Simulation summary

MoReS<sub>4</sub> (P-6m2, #187) by SCAN => average DOS within approximately ±0.2 eV of the Fermi level 0.461 states/eV per atom, spin polarisation in the vicinity of the Fermi level 47.78 %, largest atomic spin magnetic moment 0.633 μB
In<sub>2</sub>Zn<sub>2</sub>O<sub>5</sub> (P-3m1, #164) by evGW0@r2SCAN => calculated electronic band gap 2.4 eV; vs experiment: In2Zn2O5 (phase not stated): band gap 2.9 eV (3.6e+20 carriers per cm³)
FeIr2Zn (P4/mmm), +3% biaxial strain in the (001) plane, other dimensions held by PBEsol (remark: doubtful) => magnetocrystalline anisotropy energy E<sub>MCA</sub> (positive favors an easy axis) -0.248 meV/atom, MAE per unit volume (positive for easy-axis anisotropy) -2.853 MJ/m³
copper(II) hexafluorosilicate (P-31c, #163) by MN12-SX => magnetic moment per atom 0.1 Bohr magnetons per atom
BaZnGa<sub>2</sub>Al (I-4m2, #119) by PET-MAD-S 1.6 (machine-learned potential) => B<sub>0</sub> 51 GPa
V<sub>4</sub>Co<sub>5</sub>Sb<sub>5</sub> (I-4, #82), +1% biaxial strain in the (100) plane by WC (remark: doubtful) => m<sub>e</sub>* 1.07 mₑ
Cd6S2SeTe3 (P3m1), -2.4% biaxial strain in the (10-10) plane, other dimensions held by HSE06 => calculated smallest valence-to-conduction band gap at the same k-point 0.900 eV, E(ε) − E(0) 13.57 meV/atom, mean in-plane stress σ<sub>∥</sub> (positive = tensile) -2.808 GPa
KHCl<sub>2</sub> (R-3m, #166) by PBEsol (remark: doubtful) => directionally averaged hole effective mass (harmonic mean) 1.980 mₑ
TiCrAl<sub>6</sub> (P4/mmm, #123) by MACE-MPA-0 (machine-learned potential) => V/N 15 Å3/atom
AgPS (Pnma, #62), at 2 GPa by PBEsol => average DOS within approximately ±0.4 eV of the Fermi level 0.067 states/eV per atom
Mn<sub>2</sub>V<sub>3</sub>AlS<sub>8</sub> (R-3m, #166), on the lattice of Mn2Cr3AlS8 by HISS => calculated electronic band gap 2.1 eV
SnGe<sub>4</sub>Se<sub>3</sub>Te<sub>2</sub> (I4mm, #107), +2% biaxial strain in the (110) plane by HSEsol => calculated electronic band gap 0.6 eV
Al<sub>5</sub>PAs<sub>3</sub>Sb (C2, #5), C2 order with 50% unlike pairs by PBEsol => B<sub>0</sub> 70 GPa
FePt8 (I4/mmm) by SevenNet-l3i5 (machine-learned potential) => modulus of rigidity (Hill average) 63.25 GPa, VRH-averaged elastic modulus E 177.0 GPa, C11 426.3 GPa, C12 213.3 GPa, C13 254.0 GPa, C33 336.6 GPa
Fe<sub>6</sub>CSi<sub>2</sub> (P-62m, #189), no spin by PBEsol => average DOS within approximately ±0.2 eV of the Fermi level 1.501 states/eV per atom, energy relative to the ferromagnetically initialized state 91.89 meV per Fe atom
Ti<sub>5</sub>TaRu<sub>6</sub> (Cmmm, #65), -2% biaxial strain in the (100) plane by PET-OMat-S (machine-learned potential) => V/N 15 Å3/atom
NpNi2Pb2 (I4/mmm) by PET-OMat-S (machine-learned potential) => highest Gamma-point phonon wavenumber of the calculated cell 209.2 1/cm
Hf<sub>4</sub>C<sub>2</sub>TeSe (P-6m2, #187) by N12 => average DOS within approximately ±0.2 eV of the Fermi level 0.191 states/eV per atom
Pd5Pt (P-62m) by HSE06 (remark: without LO-TO splitting) => maximum zone-center phonon frequency (no LO-TO splitting) 205 1/cm
MnV<sub>4</sub>Co<sub>2</sub>Pd (I4/mmm, #139) by r2SCAN (remark: doubtful) => magnetic moment per atom 0.8 Bohr magnetons per atom
CaS2C2O6F6 (R-3), -1.2% biaxial strain in the (0001) plane by evGW@r2SCAN => calculated electronic band gap 11.3 eV
Sc<sub>3</sub>PtCu<sub>2</sub> (P4/mmm, #123) by MACE-MPA-0 (machine-learned potential) => lowest q = 0 optical phonon frequency ν<sub>opt</sub> (minus sign if imaginary) 73.09 1/cm
Ag<sub>2</sub>NiSn (P3m1, #156) by PET-OMat-S (machine-learned potential) => V/N 18 Å3/atom
zirconium germanate (P4/nbm, #125), +2% biaxial strain in the (001) plane by rev-vdW-DF2 => V/N 11 Å3/atom; vs experiment: unstrained ZrGeO4 (I41/a): volume 10.41 Å³/atom (diffraction)